First-principles data

Experiment gives RuGa (Pm-3m) a volume of 13.64 Å³/atom (diffraction).
Q: What does SCAN give for B2 RuGa (Pm-3m, #221)?
A: The volume is 13 Å3/atom.

Experimentally, TiCo (Pm-3m) has a bulk modulus of 154 GPa.
Q: What does optB86b-vdW give for B2 TiCo?
A: The bulk modulus K is 171 GPa.

As measured, BaI2 (Pnma) has a volume of 42.18 Å³/atom (diffraction).
Task: estimate the DFT (LDA) result for orthorhombic barium diiodide (Pnma, #62).
Answer: volume 39 Å3/atom

In the lab, SbF3 (Ama2) shows a volume of 16.76 Å³/atom (diffraction).
Q: What does DFT-PBEsol give for SbF3 (Ama2)?
A: The volume is 16 Å3/atom.

Task: estimate the HSEsol result for ilmenite iron titanium trioxide.
Answer: computed minimum direct energy gap 2.17 eV

Task: estimate the B3LYP result for CsLu₇S₁₁ (Cmce, #64) (cell and ions relaxed in r2SCAN+rVV10).
Answer: computed minimum direct energy gap 3.29 eV

Task: estimate the HSEsol result for MgFe2O4 (Imma).
Answer: computed minimum direct energy gap 3.03 eV

In experiments on KHF2 (I4/mcm), a = 5.68, c = 6.82 Å (F5_2 type).
Task: estimate the DFT-r2SCAN result for alpha-KHF2 (I4/mcm).
Answer: unit cell dimension a 5.623 Å and lattice parameter c 6.746 Å

Measurements on BeAlSiO4(OH) (P21/c) find a formation enthalpy of -2533 kJ/mol, or -2.9169 eV/atom (euclase, 298 K).
Task: estimate the BEEF-vdW result for euclase (BeAlSiO₄(OH)).
Answer: ΔH_f -2.6 eV per atom

When CsBiGeS4 (P21/c) is measured, the volume is 28.72 Å³/atom (153 K, diffraction).
Q: What does r2SCAN+D3 give for CsBiGeS₄ (P2₁/c, #14)?
A: The volume is 28 Å3/atom.

Experimentally, RbC8 (Fddd) has a = 4.94, c = 22.73 Å (KC8 type, on the paper's own axes).
Q: What does DFT (LDA) give for RbC8 (Fddd)?
A: The unit cell dimension a is 4.923 Å, the cell parameter along the b axis is 8.527 Å and the lattice parameter c is 21.796 Å.

Task: estimate the PET-OMat (a learned potential that was trained on PBE), at its own relaxed structure and not DFT's result for C14 Laves phase NbFe₂.
Answer: volume 13 Å3/atom

In experiments on BP (F-43m), the highest zone-centre phonon is 794 cm⁻¹ (zinc blende, 300 K, Raman scattering).
Q: What does BLYP give for zinc-blende boron monophosphide (F-43m, #216) (remark: without LO-TO splitting)?
A: The highest Γ-point phonon frequency is 775 cm-1.

In experiments on FeF2 (P42/mnm), the C11 is 121.1 GPa (298 K), the C12 is 92.75 GPa (298 K) and the C13 is 93 GPa (at 1.5 K).
Task: estimate the PBE0 result for rutile iron difluoride (P4₂/mnm, #136).
Answer: isotropic modulus of rigidity 35.1 GPa, isotropic Young's modulus 94.7 GPa, isotropic Poisson's ratio 0.349, elastic stiffness c11 123 GPa, elastic stiffness c12 92.8 GPa and elastic stiffness c13 86.6 GPa

When LiInS2 (Pna21) is measured, the band gap is 3.6 eV.
Q: What does DFT-HSE06 give for β-NaFeO2-type lithium indium disulfide (based on the r2SCAN crystal structure)?
A: The computed band gap is 3.3 eV.

Experimentally, AgBiP2S6 (P-1) has a band gap of 1.7 eV (powder, 295 K, diffuse reflectance).
Q: What does r2SCAN0 give for AgBiP2S6 (P-1) (on the r2SCAN+rVV10 structure)?
A: The computed minimum direct energy gap is 2.99 eV.